{"formula": "SrCaSn", "sg": "P4/nmm, No. 129", "experiment": "SrCaSn (Pnma): volume = 35.12 Å³/atom (diffraction)", "xc": "r2SCAN+rVV10", "cell volume per atom [A^3/atom]": 36}
{"formula": "LaReCN2", "sg": "P4/mmm, No. 123", "xc": "r2SCAN", "net magnetic moment μ [μB/atom]": 0.0}
{"formula": "Li3Zn3PTe3", "sg": "Cmc21, No. 36", "xc": "HSE06", "heat of formation [eV/atom]": -0.7}
{"formula": "Li6Co7Al16", "sg": "Fm-3m, No. 225", "xc": "PBEsol", "heat of formation [eV/atom]": -0.4}